{"compound": "Yb-124 (Ba2YbCu4O8)", "method": "r2SCAN", "volume [Å³ per atom]": 13.3}
{"compound": "UPd3Be2", "space_group": "P6/mmm", "method": "PBE", "largest atomic moment [μB]": 2.51, "magnetisation [T]": 0.00, "size of the spin polarisation at Fermi level [%]": 0.0, "lead of parallel spins over the best other order [meV per magnetic atom]": -2}
{"compound": "CoFeO3", "space_group": "C2/m", "method": "r2SCAN+U", "density [g/cm³]": 5.01, "energy above competing phases [meV/atom]": 76}
{"compound": "Li7Si3", "space_group": "C2/m", "method": "PBE", "net moment [μB per atom]": 0.00}
{"compound": "Cs2Ga2GeSb4", "space_group": "Ibam", "method": "r2SCAN", "energy of formation [eV per atom]": -0.36}
{"compound": "MgVO2", "space_group": "R-3m", "method": "r2SCAN+U", "largest atomic moment [μB]": 2.18, "magnetisation [T]": 0.00, "lead of parallel spins over the best other order [meV per magnetic atom]": -256}
{"compound": "FeNi3Al2", "space_group": "P-3m1", "method": "r2SCAN", "bulk modulus [GPa]": 180}
{"compound": "Sr2LuTaO6", "space_group": "R-3", "method": "HSE06", "calculated band gap [eV]": 5.44}
{"compound": "CuScS2", "space_group": "P3m1", "method": "vdW-DF3-opt2", "energy of formation [eV per atom]": -1.39}
{"compound": "AgF3", "space_group": "R-3c", "method": "PBE", "net moment [μB per atom]": 0.00}
{"compound": "MnFe2N3", "space_group": "I-4m2", "method": "r2SCAN", "volume [Å³ per atom]": 10.8}
{"compound": "ZnNi2(BO3)2", "space_group": "Pnnm", "method": "r2SCAN+U", "energy of formation [eV per atom]": -1.97}
{"compound": "Li3Ti2O5", "space_group": "Cm", "method": "r2SCAN+U", "remark": "the magnetic order is undecided", "net moment [μB per atom]": 0.00}
{"compound": "NaAlSiO4", "space_group": "Pca21", "method": "DD-r2SCANH", "excess of the least direct gap over the band gap by DD-r2SCANH [eV]": 0.00}
{"compound": "yttrium oxide hydroxide", "space_group": "Pmn21", "method": "PBEsol, harmonic", "lowest optical phonon at Γ (negative if imaginary) by PBEsol [cm⁻¹]": 72, "highest phonon at Γ without the LO shift by PBEsol [cm⁻¹]": 3571, "lowest phonon among the waves that double the cell (negative if imaginary) by PBEsol [cm⁻¹]": 50, "most imaginary phonon (negative, or 0 if there is none) by PBEsol [cm⁻¹]": 0, "top of the phonon spectrum by PBEsol [cm⁻¹]": 3574, "mean phonon frequency by PBEsol [cm⁻¹]": 632}
{"compound": "Cs2AgCuO2", "space_group": "P21/c", "method": "r2SCAN", "volume [Å³ per atom]": 27.1}
{"compound": "ordered GdGa0.5Al1.5", "space_group": "R-3m", "method": "r2SCAN", "largest atomic moment [μB]": 7.34, "magnetisation [T]": 1.46, "size of the spin polarisation at Fermi level [%]": 10, "lead of parallel spins over the best other order [meV per magnetic atom]": 10}
{"compound": "vacancy-ordered double perovskite cesium hexaiodohafnate", "method": "DD-r2SCANH with spin-orbit coupling", "calculated band gap [eV]": 3.71}
{"compound": "MgMn2O4", "space_group": "Pm", "method": "r2SCAN+U", "density [g/cm³]": 4.45, "states at Fermi level [per eV per atom]": 0.173}
{"compound": "La2MnPdO6", "space_group": "P21/c", "method": "r2SCAN", "density [g/cm³]": 7.09, "cohesive energy [eV/atom]": 5.82}
{"compound": "LaCu3Zn2", "space_group": "P6/mmm", "method": "r2SCAN", "volume [Å³ per atom]": 16.5}
{"compound": "CsCrMo2O8", "space_group": "P-3m1", "method": "r2SCAN+U", "volume [Å³ per atom]": 18.7}
{"compound": "KFe2F6", "space_group": "P4/mmm", "method": "r2SCAN", "largest atomic moment [μB]": 3.72, "magnetisation [T]": 0.00, "size of the spin polarisation at Fermi level [%]": 0.0, "lead of parallel spins over the best other order [meV per magnetic atom]": -91}
{"compound": "Gd2Mo2O7", "space_group": "I41/a", "method": "r2SCAN+U", "energy of formation [eV per atom]": -2.91}
{"compound": "LiRh3", "space_group": "Imm2", "method": "PBE", "bulk modulus [GPa]": 181}
{"compound": "dirubidium selenide", "space_group": "P-62m", "method": "DD-RSH-CAM with spin-orbit coupling", "calculated band gap [eV]": 3.58}
{"compound": "LaCoGe", "space_group": "P4/nmm", "experiment": "volume 20.60 Å³/atom (diffraction)", "method": "PBE", "volume [Å³ per atom]": 20.9}
{"compound": "sodium cobalt diphosphate", "space_group": "P-1", "system": "element: Na", "method": "r2SCAN", "energy above rivals once emptied of Na [meV per atom]": 52}
{"compound": "LiAuTe4", "space_group": "P2/c", "method": "r2SCAN+rVV10", "bulk modulus [GPa]": 26}
{"compound": "(C4H4N2)(I2)", "space_group": "P-1", "method": "r2SCAN+D4", "volume [Å³ per atom]": 17.0}
{"compound": "Ba3Ti2O7", "space_group": "Fmm2", "method": "r2SCAN", "net moment [μB per atom]": 0.00}
{"compound": "K2Pt5Cl12", "space_group": "P-1", "method": "r2SCAN+rVV10", "volume [Å³ per atom]": 24.3}